Relaxed structures from a DFT study of W on Cd's site in CdTe (F-43m)

They can include metastable forms and reference structures, such as a clean host or a free molecule. Learned potentials proposed many of the starting structures, and made any amorphous part.

A periodic cell (Cd26Te27W, charge +1, net moment 3 μB), relaxed in DD-RSH-CAM:
54
Lattice="9.7754 0 -9.7754 0 9.7754 -9.7754 9.7754 9.7754 0" pbc="T T T"
Te 18.019 18.043 -18.021
Te 11.414 11.271 -17.903
Te 14.672 14.666 -17.927
Cd 9.791 6.542 -16.286
Cd 9.76 13.03 -16.269
Te 14.664 11.43 -14.659
Te 11.405 14.666 -14.653
Te 17.924 14.662 -14.666
Te 14.664 17.91 -14.661
Te 11.398 8.131 -14.627
Te 8.147 11.397 -14.641
Cd 6.52 6.517 -13.021
Cd 9.774 9.783 -13.006
Cd 13.025 13.044 -13.013
Te 11.382 4.845 -11.384
Te 8.145 8.133 -11.401
Te 14.633 8.131 -11.401
Te 17.924 11.24 -11.411
Te 4.897 11.395 -11.401
Te 11.401 11.406 -11.398
Te 8.151 14.67 -11.398
Te 14.656 14.663 -11.388
Te 11.292 18.044 -11.316
W 9.786 0.104 -9.763
Cd 9.778 6.528 -9.774
Cd 16.296 6.545 -9.79
Cd 3.246 6.551 -9.761
Cd 6.537 9.785 -9.775
Cd 13.017 9.783 -9.773
Cd 3.27 13.025 -9.784
Cd 9.775 13.04 -9.774
Cd 16.293 13.012 -9.766
Te 8.167 4.846 -8.169
Te 4.909 8.136 -8.155
Te 8.148 11.407 -8.152
Te 11.393 14.674 -8.154
Te 11.405 8.134 -8.148
Te 14.652 11.394 -8.149
Cd 6.505 0.043 -6.497
Cd 3.26 3.292 -6.526
Cd 6.525 6.488 -6.541
Cd 13.031 6.521 -6.523
Cd 9.779 9.784 -6.541
Cd 6.53 13.042 -6.529
Cd 3.329 9.701 -6.438
Te 4.888 4.887 -4.89
Te 8.145 8.129 -4.931
Te 11.403 11.399 -4.91
Cd 3.271 0.045 -3.276
Cd 6.516 3.288 -3.251
Cd 9.751 6.539 -3.267
Cd 6.449 9.697 -3.332
Cd 9.79 13.018 -3.269
Cd 3.247 6.487 -3.241

A periodic cell (Cd26Te27W, charge +1, atomic moments summing to 2.4 μB), relaxed in r2SCAN+rVV10 with forces of up to 0.11 eV/Å left:
54
Lattice="9.7754 0 -9.7754 0 9.7754 -9.7754 9.7754 9.7754 0" pbc="T T T"
Te 18.023 18.032 -18.037
Te 11.387 11.278 -17.929
Te 14.66 14.652 -17.922
Cd 9.782 6.537 -16.28
Te 14.662 11.42 -14.661
Te 17.922 14.649 -14.657
Te 11.409 14.654 -14.663
Te 14.664 17.906 -14.66
Te 11.391 8.138 -14.641
Te 8.145 11.391 -14.647
Cd 6.527 6.515 -13.015
Cd 9.774 9.783 -13.008
Cd 13.032 13.039 -13.023
Te 11.388 4.867 -11.393
Te 8.143 8.136 -11.403
Te 14.643 8.138 -11.399
Te 17.953 11.235 -11.377
Te 4.895 11.391 -11.405
Te 11.402 11.404 -11.401
Te 8.153 14.668 -11.398
Te 14.664 14.652 -11.392
Te 11.28 18.033 -11.311
W 9.791 0.066 -9.76
Cd 6.523 3.244 -9.75
Cd 3.255 6.546 -9.766
Cd 9.778 6.535 -9.774
Cd 16.283 6.532 -9.785
Cd 6.535 9.786 -9.775
Cd 13.019 9.784 -9.774
Cd 9.775 13.032 -9.774
Te 8.16 4.867 -8.161
Te 4.9 8.142 -8.159
Te 11.391 14.674 -8.155
Te 11.406 8.138 -8.148
Te 8.146 11.404 -8.149
Te 14.653 11.392 -8.144
Cd 6.51 0.034 -6.502
Cd 3.257 3.295 -6.527
Cd 9.749 3.26 -6.499
Cd 6.517 6.513 -6.525
Cd 13.026 6.521 -6.527
Cd 3.31 9.724 -6.459
Cd 9.778 9.785 -6.537
Cd 6.522 13.037 -6.521
Te 4.887 4.884 -4.889
Te 8.151 8.138 -4.916
Te 11.406 11.396 -4.905
Cd 3.267 0.038 -3.269
Cd 0.026 3.245 -3.258
Cd 6.522 3.29 -3.251
Cd 3.258 6.513 -3.254
Cd 9.761 6.529 -3.276
Cd 6.469 9.725 -3.312
Cd 3.266 3.256 -0.025
